With PBEsol, we obtain for LiZrPtZn in F-43m a volume of 15.5 Å³ per atom. Calculations on NaCl3 in R-3m with r2SCAN yield a net moment of 0.00 μB per atom. With PBE, we obtain for LaTe2 in Pnma a density of 6.72 g/cm³, an energy above competing phases of 129 meV/atom, a cohesive energy of 4.29 eV/atom and a states at Fermi level of 0.98 per eV per atom. Measurements on LaTe2 (Fe2As structure, P4/nmm) find a density of 6.82 g/cm³. With HSE06, we obtain for SrCaPb in Pnma a calculated least direct gap of 0.63 eV and a density of 5.15 g/cm³. Calculations on Ca2AsBr in R-3m with r2SCAN+rVV10 yield a net moment of 0.00 μB per atom. With the Bethe-Salpeter equation (on r2SCAN's bands, from HSE06's gap), we obtain for LiBaSF in P4/nmm (gap: HSE06) a photon energy of the first bright exciton (counted from HSE06's gap) of 4.21 eV. Calculations on Li3UO4 in I4/mmm with r2SCAN+U yield a shear modulus of 69.2 GPa and a Young's modulus of 170 GPa. Calculations on PbSeO3 in P21/c with PBE yield a net moment of 0.00 μB per atom. With r2SCAN+rVV10, we obtain for Si3B2C3S2 in P3m1 a density of 2.89 g/cm³, an energy above competing phases of 31 meV/atom and a cohesive energy of 6.00 eV/atom. With r2SCAN0, we obtain for CaThF6 in P-6m2 an energy of formation of -4.40 eV per atom. With r2SCAN, we obtain for Cs2CaNiF6 in Fm-3m a density of 4.88 g/cm³, an energy above competing phases of 10 meV/atom and a cohesive energy of 4.49 eV/atom. Calculations on Li2PbO2 in Pmn21 with r2SCAN yield an energy of formation of -1.65 eV per atom. With PBE, we obtain for Zr3N4 in R-3 a volume of 18.2 Å³ per atom. Measurements on Zr3N4 (I-43d) find a volume of 10.94 Å³/atom (diffraction). Calculations on YCo2Si2 in I4/mmm with the RPA on formation and cohesion (on PBEsol's orbitals) (remark: from ferromagnetic hcp Co) yield a formation energy by the RPA of -0.77 eV per atom. With r2SCAN, we obtain for CoBe3 in Fm-3m a volume of 8.2 Å³ per atom. With r2SCAN+rVV10, we obtain for BaAu2Se2 in C2/c a net moment of 0.00 μB per atom. With r2SCAN+D3, we obtain for Ca(ClO4)2·4H2O in Fddd an energy of formation of -0.91 eV per atom. In experiments on Ca(ClO4)2(H2O)4 (P-1), the formation enthalpy is -465.8 kcal/mol, or -0.8782 eV/atom (298 K). With r2SCAN, we obtain for Fe5O8 in C2/m a net moment of 0.00 μB per atom. Calculations on Eu2ZnH4Br2 in C2 with r2SCAN yield a calculated band gap of 1.14 eV. Calculations on Ni3Pt3GeSi2 in P-62m with r2SCAN yield a volume of 12.9 Å³ per atom. With r2SCAN+D4, we obtain for MoO3·H2O in Cm a net moment of 0.00 μB per atom. Calculations on ScCrTe6 in R-3 with r2SCAN yield a largest atomic moment of 2.95 μB, a magnetisation of 0.00 T and a lead of parallel spins over the best other order of -21 meV per magnetic atom. Calculations on MnRhTe in F-43m with r2SCAN+rVV10 yield a largest atomic moment of 4.03 μB, a magnetisation of 0.84 T, a size of the spin polarisation at Fermi level of 66 % and a lead of parallel spins over the best other order of 23 meV per magnetic atom. With r2SCAN, we obtain for Be2B9N9 in R3m a largest atomic moment of 0.10 μB, a magnetisation of 0.03 T, a size of the spin polarisation at Fermi level of 30 % and a lead of parallel spins over the best other order of 48 meV per magnetic atom. With r2SCAN, we obtain for Sc5B10C4 in P2/m an energy of formation of -0.69 eV per atom. With PBE, we obtain for BeTiN2 in Pna21 a volume of 9.8 Å³ per atom. With PBE, we obtain for AgVO3 in R32 an energy of formation of -1.65 eV per atom. With HSE06, we obtain for LaBiAl2O6 in Imm2 a calculated band gap of 4.77 eV. With r2SCAN+rVV10, we obtain for NaMn4AsSe3 in P4mm an energy of formation of -0.77 eV per atom. Calculations on CaCoV2O5 in C2221 with r2SCAN+U yield a net moment of 0.00 μB per atom. Calculations on TaSbO4 in Pna21 with r2SCAN yield an electronic permittivity by r2SCAN of 5.33. With PBE, we obtain for BaAc2P2 in P4/nmm a net moment of 0.00 μB per atom.